Computed values

nickelous oxide (NiO) [R-3m], biaxially strained by +3% in the (0001) plane
functional: DFT (PBEsol)
largest spin moment on one atom: 1.330 μB
energy relative to the unstrained cell: 11.36 meV/atom
mean in-plane stress, positive in tension: 7.449 GPa
experiment: unstrained NiO (rhombohedral, R-3m): ordered moment = 2 μB (for Ni, neutron diffraction)

sodium manganese(III) oxide (NaMnO2) [P-1]
functional: DFT (r2SCAN)
largest spin moment on one atom: 3.218 μB
experiment: ordered moment = 2.92 μB (for Mn, neutron powder diffraction)

Hf2VTiO8 [C222]
functional: hybrid DFT (HSE06)
largest spin moment on one atom: 0.811 μB

YCuMn3O8 [P3m1]
functional: DFT (r2SCAN)
largest spin moment on one atom: 2.970 μB

Eu2Ni5C3 [P4/mbm]
functional: PBE+U
largest spin moment on one atom: 6.690 μB

CoPd3 [Pm-3m]
functional: DFT (PBE)
largest spin moment on one atom: 2.067 μB
Poisson's ratio (Hill average): 0.331
longitudinal speed of sound in a polycrystal: 4.872 km/s
transverse speed of sound in a polycrystal: 2.450 km/s
elastic Debye temperature: 335.9 K
experiment: CoPd3 (alloy, Fm-3m): ordered moment = 2 μB (for Co, neutron diffuse scattering)

Mn2VMoO8 [C2/m]
functional: DFT (r2SCAN)
largest spin moment on one atom: 4.240 μB

CdCuF4 [P4/mmm]
functional: WC
remark: not the ground state; doubtful: a missing or small moment may come from starting with too little spin, or none
largest spin moment on one atom: 0.000 μB

MnBr2, sheet
functional: DFT (PBE)
largest spin moment on one atom: 4.435 μB

sodium cobalt oxide (NaCoO2) [Pmmn], [001] axis strained uniaxially by +2%
functional: SCAN
largest spin moment on one atom: 1.839 μB

VSn2S5Se [P3m1], [1-100] axis strained uniaxially by -0.8%
functional: HSEsol
largest spin moment on one atom: 1.456 μB

SrBiFeMnO6 [R3], [0001] axis strained uniaxially by -4.5%
functional: DFT (PBE)
largest spin moment on one atom: 3.813 μB
energy relative to the unstrained cell: 15.09 meV/atom
uniaxial stress, positive in tension: -8.800 GPa